At the r2SCAN+rVV10 level, CaCs₂O₂ (No. 72) shows a mass density of 4.67 g/cc, a signed distance to the hull of all other phases (positive above) of 95 meV/atom and a cohesion energy of 3.83 eV atom⁻¹.
At the r²SCAN level, Zn2PtRu3O12 (Cmmm) shows a shear modulus of elasticity of 76 GPa and a modulus of elasticity of 202 GPa.
According to HSE06, Al₆Cd₄Te₁₃ (No. 217) has a calculated bandgap energy of 1.24 eV.
According to r2SCAN+U+rVV10, copper germanate (No. 2) has a magnetic moment of 0.00 μB per atom.
At the r2SCAN+rVV10 level, RbCu2TaTe4 (Ama2) shows a cell volume per atom of 30.9 Å³ per atom.
At the r²SCAN level, Ti₂MgON₂ (No. 139) shows a bulk modulus B of 241 GPa.
According to r2SCAN+rVV10, NaGeO₄H₃ (No. 148) has a cell volume per atom of 10.3 Å³ per atom.
At the HSE06 level, Ta₇IrSr₁₂O₃₂ (No. 1) shows a calculated bandgap energy of 2.12 eV.
At the r2SCAN+rVV10, against HSE06's band edges level, the Hᵢ defect in ilmenite-type SnTiO₃ (No. 148) shows an ionization energy of the deepest defect level, measured from the nearer band edge of 0.68 eV, a donor energy level below the bottom of the conduction band of 0.68 eV, a defect acceptor level above the valence band edge of 1.21 eV and a defect formation energy of interstitial hydrogen in the +1 charge state for EF at the top of the valence band of 0.31 eV.
At the r2SCAN+rVV10 level, HfNa₂Te₃ (No. 12) shows a magnetic moment of 0.00 μB per atom.
According to r²SCAN, GaPd₂Y (No. 62) has an E_f of -0.92 eV atom⁻¹.
According to r²SCAN, Al₄Gd₃SiO₁₁N (No. 22) (remark: the magnetic order is undecided) has a magnetic moment of 0.17 μB per atom.
At the r²SCAN level, RhCoGe₂ (No. 26) shows an E_f of -0.31 eV atom⁻¹.
At the r²SCAN level, Zr₂Sc₃Tl₂N₄ (No. 164) shows a magnetic moment of 0.00 μB per atom.
According to r²SCAN, the (100) face of actinium phosphide (No. 225) has a surface formation energy of 0.63 J/m2.
In the lab, Ta2O5 (phase not stated) shows a band gap of 4.2 eV (300 K). At the DD-r2SCANH with spin-orbit coupling level, tantalum pentoxide (No. 82) shows a calculated bandgap energy of 5.20 eV.
In the lab, TaPd3 (I4/mmm) shows a formation enthalpy of -0.3742 eV/atom (direct synthesis calorimetry at 1473 K). At the r²SCAN level, D022 TaPd3 (I4/mmm) shows an E_f of -0.48 eV atom⁻¹.
According to r²SCAN, Ti7Rh10Ga3 (C2/m) has a bulk modulus B of 207 GPa.
According to r²SCAN, the (011̄1) face of AlZn₁₆Y₂ (No. 160) has a surface formation energy of 1.24 J/m2.
According to r²SCAN, the V_Zr⁰ defect in Zr₁₅YLiO₃₀ (No. 1) (Zr-rich growth conditions) has a formation enthalpy of 0.03 eV.
At the r2SCAN+U+rVV10 level, NaFeCO₆Se (No. 146) shows a mass density of 3.87 g/cc and a signed distance to the hull of all other phases (positive above) of 56 meV/atom.
When SnCaSiO5 (C2/c) is measured, the volume is 12.16 Å³/atom (diffraction). At the r²SCAN level, malayaite (SnCaSiO₅) shows a cell volume per atom of 12.2 Å³ per atom.
According to r²SCAN, Pd₃LaSi (No. 74) has a bulk modulus B of 111 GPa.
At the r²SCAN level, Mo₂V₄TiHfO₂₀ (No. 1) shows an E_f of -2.60 eV atom⁻¹.
According to r²SCAN, Nb₂TaN₃ (No. 189) has a calculated bandgap energy of 0.00 eV.
At the r2SCAN+U level, V₄CdMg₃F₁₆ (No. 35) shows a calculated bandgap energy of 1.39 eV.
At the r2SCAN+U level, tetragonal spinel copper chromite shows a shear modulus of elasticity of 83 GPa and a modulus of elasticity of 216 GPa.
At the r²SCAN level, HgNdAsO (No. 129) shows a bulk modulus B of 71 GPa.
At the HSEsol level, SnIn₁₆Se₇S₁₆ (No. 35) shows a calculated bandgap energy of 1.86 eV.
According to a search for surface states (r2SCAN+rVV10), AlIn₃Tl₄S₈ (No. 9) has a calculated Eg(surface, semilocal) of 2.12 eV.
According to r²SCAN, the (001) face of Cu₂Fe₇ (No. 69) has an E_vac − EF of 4.42 eV.
According to r²SCAN, AuAl (P212121) has a magnetic moment of 0.00 μB per atom.